La6N3S4Br (Pnma): calculated and measured properties

Volume. Measurements give 23.52 Å³/atom (diffraction). Calculations give 23.97 Å³/atom with r2SCAN meta-GGA.